DFT-PBEsol gives α-W (-0.5% isotropic strain within the (110) plane) a density of electronic states g(E) within roughly 0.2 eV on either side of the Fermi level of 0.451 states/eV per atom, an average electron speed at the Fermi level of 8.281 10⁵ m/s, a strain energy E_s of 1.326 meV per atom and an average in-plane normal stress (+ tensile, − compressive) of -2.788 GPa.
PET-OMAD-S (machine-learned potential) predicts that Tl2BrI (P4/mmm) has a volume of 38.2 Å³/atom.
DFT-PBEsol gives In3PAsSb (P3m1, trigonal) an enthalpy of formation of -0.12 eV per atom.
DFT-PBE gives CaMg2Sb2 (P-3m1, trigonal) (+1.2% isotropic strain within the (10-10) plane) a volume of 29.3 Å³/atom. When unstrained CaMg2Sb2 (P-3m1) is measured, the volume is 28.51 Å³/atom (diffraction).
DFT-PBEsol predicts that ordered Hf0.5Zr0.5SiO4 (I-4m2, tetragonal) (at a pressure of 3 GPa) has a unit-cell edge length a of 6.566 Å, a unit cell dimension c of 5.954 Å, a volumetric mass density of 5.873 g/cc, a mean nearest-neighbour (NN) spacing of 1.706 Å, a minimum first-shell distance around O of 1.625 Å and a distance from O to its farthest first-shell neighbor of 1.625 Å.
MS2 predicts that WMnB8 (P2/m) has a net magnetic moment μ of 0.07 μ_B/atom.
PBE+D3(BJ) gives ordered ReS0.5Se1.5 (P-3m1, trigonal) a volumetric mass density of 9.657 g/cc, a mean nearest-neighbour (NN) spacing of 2.484 Å, a unit-cell edge length a of 3.171 Å, a unit cell dimension c of 25.33 Å and a Re-site bond length averaged over the 6 nearest neighbours of 2.504 Å.
DFT-PBE predicts that GaAlO3 (Cm, monoclinic) (+1% isotropic strain within the (001) plane) has a unit-cell edge length a of 12.31 Å, a b of 3.042 Å, a unit cell dimension c of 5.766 Å, a volumetric mass density of 4.590 g/cc, a mean nearest-neighbour (NN) spacing of 1.848 Å and a minimum first-shell distance around O of 1.791 Å.
r2SCAN+D3(BJ) gives ordered Hf0.5Zr0.5SnS4 (Pm, monoclinic) (+2% isotropic strain within the (001) plane) a hole eff. mass (directional harmonic avg.) of 0.665 mₑ.
DFT-r2SCAN gives LuCoGa5 (P4/mmm) (-1% uniaxial strain along [001]) a volume of 16.3 Å³/atom.
DFT-PBE gives LiZnPO4 (Pnma, orthorhombic) (remark: doubtful: it includes the strain energy of another functional's geometry) an enthalpy of formation of -2.14 eV per atom.
DFT-PBE gives a two-dimensional structure of GaS (remark: without LO-TO splitting) a maximum zone-center phonon frequency (no LO-TO splitting) of 346 cm⁻¹.
PBE+D3(BJ)+SOC gives tetradymite-type Sb2SeTe2 (remark: doubtful: it includes the strain energy of another functional's geometry) an energy relative to the C2/m phase of -47.81 meV per atom.
DFT-PBEsol gives CaPb2Zr3O9 (P4mm) (-1.5% biaxial strain in the (001) plane) a volume of 14.1 Å³/atom.
DFT-PBEsol predicts that ZnZrH6 (R-3m, rhombohedral) (at a pressure of 20 GPa) (remark: doubtful) has a density of electronic states g(E) within roughly 0.2 eV on either side of the Fermi level of 0.066 states/eV per atom.
DFT-PBE gives alpha-NaOH (Cmcm) a CBM effective mass of 0.50 mₑ.